Simulation summary

We ran r2SCAN meta-GGA on NaHSe (space group Ama2) and found that its me* is 0.39 m₀.
We ran r2SCAN meta-GGA on Nb₂C (space group P3̄m1) and found that its cell length a is 3.134 angstrom, its cell parameter along the c axis is 4.980 angstrom, its crystal density is 7.755 g cm⁻³, its average nearest-neighbor distance is 2.198 angstrom and its average distance between Nb and its 3 nearest neighbours is 2.198 angstrom. In experiments on it, a = 3.128, c = 4.974 Å (Mo2C type, pseudohexagonal) and the density is 7.85 g/cm³ (Mo2C type, x-ray).
We ran DFT-LDA on MnNiCu2 (space group I4/mmm) and found that its DOS near EF (about ±0.2 eV) is 0.489 states/eV per atom, its mean Fermi velocity ⟨vF⟩ is 4.667 10⁵ m/s, its electron spin polarization in an energy window around EF is -5.59 % and its largest on-site spin moment is 3.287 μB.
We ran GGA-PBEsol on MgGa2Se2Te2 (space group C2) (+2% biaxial strain in the (100) plane, other dimensions held) (remark: without LO-TO splitting) and found that its highest Γ-point phonon frequency is 251 cm-1.
We ran r²SCAN+D3(BJ)-ATM on HfZrTi₂N₄ (space group Pmmm) and found that its DOS near EF (about ±0.2 eV) is 0.404 states/eV per atom.
We ran GGA-PBEsol on B₅N₃PAs (space group Imm2) ((100)-plane biaxial strain: +1.5%) and found that its lowest zone-centre optic mode frequency (negative when imaginary) is 163.1 cm-1, its direction-averaged lattice contribution to the thermal conductivity at 300 K is 66.61 W m-1 K-1 and its Tr(κL)/3 at 300 K with zero isotopic mass variance is 69.44 W m-1 K-1.
We ran SevenNet-0 (machine-learned potential) on CrAs₂ (space group Pnnm) (remark: not the ground state; doubtful: it relaxed to a cell whose proportions differ from the given one's by over 8%) and found that its incompressibility is 127 GPa.
When In₄Al₂AsSb₅ (space group P3m1) ((0001)-plane biaxial strain: +1%) is calculated with r2SCAN meta-GGA, the cell length a is 4.541 angstrom, the cell parameter along the c axis is 21.88 angstrom, the crystal density is 5.089 g cm⁻³, the average nearest-neighbor distance is 2.717 angstrom, the smallest first-neighbour distance of arsenic is 2.647 angstrom and the longest As–X distance (X = first-shell neighbor) is 2.732 angstrom.
We ran HSE06 hybrid DFT on MoPdNi₄ (space group F4̄3m) (remark: without LO-TO splitting) and found that its highest Γ-point phonon frequency is 439 cm-1.
We ran GGA-PBEsol on AgAsSe (space group Pnma) and found that its lowest zone-centre optic mode frequency (negative when imaginary) is 18.19 cm-1.
When CdZn₅Te₆ (space group R3m) is calculated with PET-OMat-S+D3(BJ) (machine-learned potential), the shear modulus (VRH average) is 18.74 GPa, the aggregate Young's modulus Y (VRH) is 49.66 GPa, the single-crystal elastic constant C11 is 73.88 GPa, the single-crystal elastic constant C12 is 37.49 GPa, the single-crystal elastic constant C13 is 28.99 GPa and the single-crystal elastic constant C33 is 87.59 GPa.
When Ag₂CdGeTe₄ (space group I4̄2m) is calculated with HSE06 hybrid DFT, the computed band-gap energy is 0.56 eV.
We ran DFT-LDA on NiNbAl₂ (space group P4/mmm) and found that its formation energy is -0.43 eV atom⁻¹.
When CoC₂N₂S₂ (space group C2/m) (pressurized to 0.5 GPa) is calculated with rVV10 (remark: doubtful), the volume is 15.0 Å³ per atom. Experiment gives CoC2N2S2 (C2/m) at ambient pressure a volume of 16.72 Å³/atom (300 K, diffraction).
When Ba2LaNbO6 (space group C2/m) (+2% uniaxial strain along [100], other dimensions held) is calculated with r2SCAN meta-GGA, the strain energy per atom is 4.172 meV atom⁻¹ and the tension-positive uniaxial stress is 3.999 GPa.
When Ta₃GaB₃ (space group Imm2) is calculated with PET-OMAD-S (machine-learned potential) (remark: doubtful: it relaxed to a cell whose proportions differ from the given one's by over 8%), the shear modulus (VRH average) is 106.0 GPa, the aggregate Young's modulus Y (VRH) is 268.9 GPa, the largest normal-mode wavenumber at the simulation cell's Brillouin-zone center is 632.3 cm-1, the Ta₃B₄–Ta₃Ga₄ mixing energy (Immm endmembers as reference) is 148.7 meV atom⁻¹, the isotropic Poisson ratio (VRH) is 0.269 and the polycrystalline longitudinal sound velocity is 5.101 km s⁻¹.